Simulation summary

crystal	symmetry	system	functional	result	measured
Fe5O8	#212	transition: Curie	r²SCAN linear response	mean-field Curie temperature from linear-response theory 1413 K; Weiss constant θ from linear-response Jij -1310 K; spin stiffness D from linear-response theory 1763 meV Å²	-
TlP	#19	-	r²SCAN+rVV10	volume 26 Å³ per atom	-
KInS2	#166	-	r²SCAN+rVV10	volume 24 Å³ per atom	KInS2 (C2/c): volume 27.91 Å³/atom (diffraction)
CuAu-I Ga0.5Al0.5As	-	-	HSE06	calculated energy band gap 1.8 eV	-
ordered Sn0.5Ge0.5Te	#160	-	strained cells' stresses (r²SCAN)	longitudinal modulus used as AMSET input 37 GPa	-
SrTeO3	C2/c	-	HSE06	calculated smallest valence-to-conduction band separation at the same k-point 4.28 eV; calculated density 4.61 g/cc; E_hull (compound itself excluded from the hull) -14 meV per atom	SrTeO3 (phase not stated): density 4.82 g/cm³
LaNF2	Immm	-	r²SCANh	calculated energy band gap 2.2 eV	-
ordered K0.5Na0.5SbO3	#148	-	HSE06	calculated energy band gap 4.0 eV	-
Ca2Th4P5	#139	-	r2SCAN	calculated density 7.04 g/cc; E_hull (compound itself excluded from the hull) 65 meV per atom; cohesive energy 5.59 eV per atom; electronic density of states at the Fermi level N(EF) 0.50 per eV per atom	-
CdAl2SiN4	#62	-	r²SCAN+rVV10	enthalpy of formation -1.2 eV per atom	-
AuS	C2/m	-	r2SCAN	enthalpy of formation -0.1 eV per atom	-
KBaNb2O5F	#123	-	r2SCAN	current spin polarization P (majority minus minority) 0.00 %; smallest unscreened plasma frequency for any polarisation direction 0.89 eV; largest plasma energy ħω_p along any direction 4.76 eV; product of bulk resistivity and electron mean free path 20.8 10⁻¹⁶ Ω m²; ρλ along the best axis 14.1 10⁻¹⁶ Ω m²; ρ0λ along the worst transport axis 386.5 10⁻¹⁶ Ω m²	-